{"formula": "Sn3SSe2", "sg": "C2/m", "xc": "WC", "theoretical band gap [eV]": 0.00}
{"formula": "zinc telluride", "xc": "DD-r2SCANH", "theoretical band gap [eV]": 2.40, "experimental value": "band gap 2.3 eV (zincblende)"}
{"formula": "GaAl3As2Sb2", "sg": "P3m1", "xc": "PBEsol+D3(BJ)", "theoretical band gap [eV]": 0.00}
{"formula": "NbPt3S8", "sg": "P-3m1", "xc": "HISS+SOC", "theoretical band gap [eV]": 0.00}
{"formula": "PtIn2", "sg": "Fm-3m", "case": "+2.25% uniaxial deformation along [110]", "xc": "GGA-PBEsol", "theoretical band gap [eV]": 0.00}
{"formula": "Sr4CdHgAs4", "sg": "Cm", "xc": "HISS", "theoretical band gap [eV]": 1.13}
{"formula": "ε-InSe", "sg": "P-6m2", "case": "+1.5% uniaxial strain along [11-20], other dimensions held", "xc": "r2SCAN+D3(BJ)", "theoretical band gap [eV]": 0.71, "experimental value": "unstrained InSe (P-6m2): band gap 1.31 eV (4 K, near-band-edge photoluminescence peak)"}
{"formula": "Sr2In2O2Te3", "sg": "C2/m", "case": "at the lattice parameters of Sr2Bi2O2Te3", "xc": "HISS", "theoretical band gap [eV]": 1.00}
{"formula": "Ag4TeSe5", "sg": "I4/m", "xc": "GGA-PBEsol", "theoretical band gap [eV]": 0.00}
{"formula": "Al4N2PSb", "sg": "Cm", "xc": "r2SCAN+SOC", "theoretical band gap [eV]": 0.00}
{"formula": "NaAgHgGeSSe3", "sg": "P1", "xc": "HSE06", "theoretical band gap [eV]": 1.21}
{"formula": "Ga3Al2N4P", "sg": "R3m", "case": "biaxial ε∥ = -1%, (10-10) plane", "xc": "v2-sregTM", "theoretical band gap [eV]": 0.00}
{"formula": "Mg2CdZn3O6", "sg": "P3m1", "case": "biaxial ε∥ = +0.8%, (10-10) plane", "xc": "r²SCAN", "theoretical band gap [eV]": 1.85}
{"formula": "V4InC2As", "sg": "P-6m2", "xc": "PBEsol+DMFT", "theoretical band gap [eV]": 0.00}
{"formula": "ScGaAl2N4", "sg": "Cm", "xc": "HSE06", "theoretical band gap [eV]": 4.33}
{"formula": "potassium metaaluminate", "sg": "C2", "xc": "DSH", "theoretical band gap [eV]": 8.05}
{"formula": "Heusler NbCo2Al", "sg": "Fm-3m", "case": "shear strain of +4.5% between the [001] and [110] directions", "xc": "GGA-PBEsol", "theoretical band gap [eV]": 0.00}
{"formula": "Nb6IrNi", "sg": "Pm-3", "xc": "HSE06", "theoretical band gap [eV]": 0.00}
{"formula": "TaV5", "sg": "Cmmm", "case": "at the lattice parameters of TaW5", "xc": "HSE06", "theoretical band gap [eV]": 0.00}
{"formula": "BaVPO6", "sg": "P312", "case": "at the lattice parameters of BaVAsO6", "xc": "HSE06", "theoretical band gap [eV]": 2.70}
{"formula": "NaBa2AgBr6", "sg": "R3", "case": "pressurized to 0.5 GPa", "xc": "rev-vdW-DF2", "theoretical band gap [eV]": 2.88}
{"formula": "carborundum", "sg": "P42/mnm", "case": "biaxial ε∥ = +1.6%, (001) plane", "xc": "r2SCANh", "theoretical band gap [eV]": 3.04, "experimental value": "unstrained SiC (phase not stated): band gap 3.26 eV"}
{"formula": "KTlS2", "sg": "I4/mcm", "xc": "optB88-vdW", "theoretical band gap [eV]": 1.28}
{"formula": "AlNb4", "sg": "C2/m", "xc": "WC", "theoretical band gap [eV]": 0.00}